Simulation summary

α-SnSe in Pnma was studied in HSE06 hybrid DFT, where its volume equals 27.4 Å³/atom. In experiments on SnSe (Fm-3m), the volume is 27.27 Å³/atom (diffraction).
Within strained cells' levels (r²SCAN, without spin-orbit coupling), KBaYMoO6 in F-43m (temperature: 900, bands: hse06, carriers: electrons, doping: 19) is found to have an electrons' deformation potential of 0.5 eV.
Pt5AsSe3 in P2_1, no. 4 was studied in r2SCAN meta-GGA, where its density equals 12.72 g/cm³, its cohesive energy equals 4.70 eV/atom and its states at Fermi level equals 0.323 per eV per atom.
Within HSEsol, vanadium monoxide in P6_3/mmc, no. 194 is found to have a largest atomic moment of 2.04 μB and a magnetisation of 0.00 T.
Within r2SCAN meta-GGA, Hf2Ti3GeO12 in P-1, no. 2 is found to have a net magnetic moment of 0.00 μB/atom.
an In4Bi3(001) slab in P2_1/m, no. 11 was studied in r²SCAN+rVV10, where its work function equals 4.44 eV.
Within r²SCAN's bands fitted to HSE06's (with spin-orbit coupling), MgCd3Se4 in P-43m, no. 215 is found to have a band gap of the bands used, in HSE06 with spin-orbit coupling of 1.90 eV.
Within Boltzmann equation in PET-MAD, on a structure that the potential relaxed and DFT didn't, lead-tin yellow type I in Pbam, no. 55 (temperature: 300) is found to have a mean lattice thermal conductivity at 300 K by the Boltzmann equation in a learned potential of 2.34 W/(m K), a lattice thermal conductivity in its best direction at 300 K by the Boltzmann equation in a learned potential of 2.91 W/(m K), a lattice thermal conductivity in its worst direction at 300 K by the Boltzmann equation in a learned potential of 2.03 W/(m K), a ratio of the best direction's lattice thermal conductivity to the worst's at 300 K by the Boltzmann equation in a learned potential of 1.43, a mean lattice thermal conductivity with one isotope of each element at 300 K by the Boltzmann equation in a learned potential of 2.36 W/(m K) and a mean width of the phonons, as a share of their frequency, at 300 K by the Boltzmann equation in a learned potential of 2.90 %.
BiCd2SbI4 in P2/m, no. 10 (temperature: 600, bands: hse06, carriers: electrons, doping: 19) was studied in strained cells' levels (r²SCAN, without spin-orbit coupling), where its electrons' deformation potential equals 1.4 eV.
Within r2SCAN meta-GGA, pyrochlore indium disilicate is found to have a density of 6.30 g/cm³, an energy above competing phases of 113 meV/atom and a cohesive energy of 5.49 eV/atom. Experiment gives In2Si2O7 (C2/m) a density of 5112 kg/m³.
Ta2O3Br3 in Amm2, no. 38 was studied in HSE06 hybrid DFT, where its net magnetic moment equals 0.00 μB/atom.
Ti3Al2O in P4_132, no. 213 was studied in r²SCAN with the coupling to phonons, where its Sommerfeld coefficient γ in r2SCAN, with any correction for spin-orbit coupling equals 8.66 mJ/(mol K²).